Calculated properties

In the lab, MoTe2 (2H, P63/mmc) shows a band gap of 0.88 eV (300 K, infrared measurement at ambient conditions). In the lab, MoTe2 (P63/mmc) shows a smallest direct gap of 1.06 eV (roughly, as the A exciton's energy, at an unstated temperature, by spectroscopic ellipsometry, on exfoliated multilayer flakes). Calculations on 3R-MoTe₂ in R3m with HSE06 yield a calculated least direct gap of 1.48 eV and a calculated band gap with spin-orbit coupling of 1.19 eV.

With HSE06, we obtain for tetragonal Sr₁₁P₆O₂ in P-4m2 a calculated least direct gap of 1.60 eV.

Calculations on hexagonal LaY₂In₃O₉ in P6₃cm with HSE06 yield a calculated least direct gap of 3.82 eV, a density of 6.16 g/cm³ and an energy above competing phases of 5 meV/atom.

Calculations on triclinic La₂LuMgSi₂O₉F in P1 with HSE06 yield a calculated least direct gap of 6.62 eV.